Calculated properties

AgAlO8Pt3 (R3m, #160), biaxially strained by -1% in the (0001) plane
functional: DFT-PBEsol
volume: 11.6 Å³ per atom

Sr<sub>3</sub>ZrHf<sub>2</sub>O<sub>9</sub> (No. 123), (110) biaxial strain, ε = -0.75%
functional: DFT (r2SCAN)
volume: 13.9 Å³ per atom

NaBaHfBiO<sub>6</sub> (No. 216), uniaxial [110] strain of -2.25%
functional: HSE06@PBE
calculated smallest direct gap: 3.324 eV

CsRbH<sub>2</sub> (No. 123)
functional: PBE+SOC
remark: without LO-TO splitting
highest zone-center phonon: 552 cm⁻¹

InAl2P3 (P3m1)
functional: GW (G₀W₀@PBE)
calculated band gap: 1.91 eV

MgZnSiGeO<sub>6</sub> (No. 146), uniaxial [0001] strain of -0.5%
functional: rigid-ion Morse (force field)
energy relative to the unstrained cell: 0.231 meV/atom
uniaxial stress, positive in tension: -1.551 GPa

CaF2-type CoSi<sub>2</sub>, (110) biaxial strain, ε = -1.6%
functional: DFT (LDA)
lowest optical phonon at the zone centre (negative if imaginary): 344.1 cm⁻¹

Hg<sub>2</sub>BiCl (No. 160)
functional: RPBE
remark: doubtful
mean Fermi velocity: 3.132 10⁵ m/s

HfTi<sub>3</sub>O<sub>8</sub> (No. 71)
functional: DFT-PBEsol
lattice constant a: 6.023 Å
lattice constant b: 6.551 Å
lattice constant c: 6.598 Å
density: 5.742 g/cm³
mean distance to the nearest neighbour: 1.957 Å
shortest distance from O to its first shell of neighbours: 1.935 Å

Au<sub>4</sub>OS (No. 215)
functional: DFT-PBEsol
electron effective mass: 0.50 electron masses

Ba5In4S7Te4 (Imm2), +2% biaxial strain in the (001) plane
functional: DFT-PBEsol
energy relative to the unstrained cell: 4.963 meV/atom
mean in-plane stress, positive in tension: 1.305 GPa

InTe (No. 187)
functional: PBE+D3(BJ)
volume: 34.8 Å³ per atom
observed: InTe (Fm-3m): volume = 29.22 Å³/atom (diffraction)